Computed values

| formula | symmetry | measured | method | volume per atom [Å3/atom] |
|---|---|---|---|---|
| MoCo2B4 | Immm | volume = 8.34 Å³/atom (diffraction) | r2SCAN meta-GGA | 8 |
| InB$_{3}$N$_{4}$ | #44 | - | PBE+D3(BJ) | 11 |